Simulation summary

- alpha-ThSi2-type LaSi2 (I41/amd): DFT-PBEsol density 5.134 g/cm³, mean distance to the nearest neighbour 2.604 Å, lattice constant a 4.279 Å, lattice constant c 13.79 Å, mean distance from the La site to its 12 nearest neighbours 3.204 Å [experiment: density 5.1 g/cm³, a = 4.31, c = 13.8 Å (β, α-ThSi2 type)]
- fluorite-type LaH2 (Fm-3m): DFT-PBE (remark: without LO-TO splitting) top optical phonon 936 cm⁻¹
- Au (Fm-3m), +1.5% biaxial strain in the (110) plane: DFT-PBEsol (remark: doubtful) energy relative to the unstrained cell 3.712 meV/atom
- WC-type MoN: DFT-r2SCAN energy of formation -0.41 eV per atom [experiment: MoN (phase not stated): formation enthalpy -70 kJ/mol, or -0.363 eV/atom]
- Li (Fm-3m): PET-OMAD-S (machine-learned potential) volume 20.2 Å³ per atom [experiment: volume 21.35 Å³/atom (diffraction)]
- half-Heusler ZnLiP, at 4 GPa: LDA (VWN) hole mass (harmonic mean over directions) 0.220 m_e
- Al3Cu2Ir (P4/mmm): PET-OMAD-S (machine-learned potential) lowest optical phonon at the zone centre (negative if imaginary) 104.1 cm⁻¹
- rock-salt NbC (Fm-3m), +1.5% uniaxial strain along [001]: DFT-PBEsol volume 11.1 Å³ per atom [experiment: unstrained NbC (Fm-3m): volume 11.16 Å³/atom (diffraction)]
- Pb (Fm-3m): DFT-PBE volume 31.9 Å³ per atom [experiment: volume 30.33 Å³/atom (diffraction)]
- InZrN2 (P4/nmm), 2 + 2 superlattice: DFT-PBEsol density 7.934 g/cm³, mean distance to the nearest neighbour 2.277 Å, lattice constant a 3.218 Å, lattice constant c 9.461 Å, mean distance from Zr to its 6 nearest neighbours 2.307 Å, mean distance from In to its 6 nearest neighbours 2.306 Å
- zinc-blende ZnS (F-43m): DFT-PBEsol lattice constant a 5.351 Å, density 4.224 g/cm³, mean distance to the nearest neighbour 2.317 Å, shortest distance from Zn to its first shell of neighbours 2.317 Å, longest distance from Zn to its first shell of neighbours 2.317 Å [experiment: a = 5.41 Å (cubic, 300 K), density 4.08 g/cm³ (cubic)]
- WZrTi2N2 (Amm2): PET-OMAD-S (machine-learned potential) volume 12.8 Å³ per atom
- hcp Ag (P63/mmc), at 3 GPa: DFT (LDA) density of states within about 0.2 eV of the Fermi level 0.267 states/eV per atom, mean Fermi velocity 13.69 10⁵ m/s, Drude plasma energy (mean over directions) 9.399 eV, Drude plasma energy (in the basal plane) 9.396 eV, Drude plasma energy (along c) 9.407 eV, resistivity times mean free path, ρλ (mean over directions) 7.878 10⁻¹⁶ Ω m² [experiment: Ag (Fm-3m) at ambient pressure: plasma energy 9.1 eV (300 K, infrared Drude fit), plasma energy 9.12 eV (Drude model), plasma energy 9.1 eV (Drude model parameter)]
- ZrTaC2 (I41/amd): PW91 (remark: doubtful: it includes the strain energy of another functional's geometry) energy of formation -0.85 eV per atom
- L10 AuCu (P4/mmm), at 9 GPa: DFT-PBE density of states within about 0.2 eV of the Fermi level 0.304 states/eV per atom, mean Fermi velocity 10.96 10⁵ m/s
- AlYScN3 (P3m1): PW91 mean electron mass 0.29 electron masses
- NbWHfC3 (P3m1): DFT-PBEsol volume 11.1 Å³ per atom
- SnGaSrH (P3m1), +0.8% biaxial strain in the (0001) plane: PBE+D3(BJ) calculated smallest direct gap 0.432 eV
- AgMg (R-3m): DFT-PBEsol volume 17.7 Å³ per atom [experiment: AgMg (Pm-3m): volume 18.00 Å³/atom (diffraction)]
- AlNbWC (P-6m2): SevenNet-l3i5 (machine-learned potential) energy of formation -0.29 eV per atom
- zinc blende AlAs, at 2 GPa: DFT-PBEsol volume 22.2 Å³ per atom [experiment: AlAs (F-43m) at ambient pressure: volume 22.67 Å³/atom (diffraction)]
- B2 RuV: MACE-MPA-0 (machine-learned potential) (remark: without LO-TO splitting) top optical phonon 137 cm⁻¹
- Al2RhMo (P4/mmm): MACE-MPA-0 (machine-learned potential) volume 14.0 Å³ per atom
- antifluorite Li2Se (Fm-3m): DFT-HSE06 calculated smallest direct gap 4.498 eV